{"compound": "Na2AgAsO4", "space_group": "I-4", "method": "PBEsol", "remark": "without LO-TO splitting", "highest zone-center phonon frequency [cm-1]": 751}
{"compound": "Pt-Ni compound PtNi5", "space_group": "P4/mmm", "method": "r²SCAN", "remark": "without LO-TO splitting", "highest zone-center phonon frequency [cm-1]": 283}
{"compound": "rubidium cadmium hydride Rb3CdH5", "space_group": "I4/mcm", "system": "+1.6% equibiaxial strain in (001)", "method": "PBEsol", "remark": "without LO-TO splitting", "highest zone-center phonon frequency [cm-1]": 1430}
{"compound": "tantalum monoxide", "space_group": "R-3m", "method": "LDA+SOC", "remark": "without LO-TO splitting", "highest zone-center phonon frequency [cm-1]": 346}
{"compound": "LaPt2Ge2", "space_group": "I4/mmm", "method": "HSE06", "remark": "without LO-TO splitting", "highest zone-center phonon frequency [cm-1]": 230}
{"compound": "Ti-Li compound Ti2Li", "space_group": "I4/mmm", "system": "in the Ti2Ag lattice", "method": "HSE06", "remark": "without LO-TO splitting", "highest zone-center phonon frequency [cm-1]": 409}
{"compound": "RbLi2As", "space_group": "Fm-3m", "method": "vdW-DF3-opt1", "remark": "without LO-TO splitting", "highest zone-center phonon frequency [cm-1]": 243}
{"compound": "copper(II) sulfide", "space_group": "F-43m", "method": "MACE-MPA-0 (machine-learned potential)", "remark": "without LO-TO splitting", "highest zone-center phonon frequency [cm-1]": 252, "experiment": "CuS (hexagonal covellite, P63/mmc): highest zone-centre phonon = 471 cm⁻¹ (film, Raman spectroscopy)"}
{"compound": "yttrium scandium gallium nitride YSc3Ga2N6", "space_group": "P2/m", "method": "SevenNet-0+D3(BJ) (machine-learned potential)", "remark": "without LO-TO splitting", "highest zone-center phonon frequency [cm-1]": 709}
{"compound": "zirconium tungsten cobalt silicide ZrWCoSi2", "space_group": "I-4m2", "system": "-1.5% equibiaxial strain in (110)", "method": "r²SCAN", "remark": "without LO-TO splitting", "highest zone-center phonon frequency [cm-1]": 536}
{"compound": "Li2InO2F", "space_group": "P-3m1", "method": "PET-OMAD-S (machine-learned potential)", "remark": "without LO-TO splitting", "highest zone-center phonon frequency [cm-1]": 551}
{"compound": "CuAgCdGeS2Te2", "space_group": "C2", "method": "r²SCAN", "remark": "without LO-TO splitting", "highest zone-center phonon frequency [cm-1]": 317}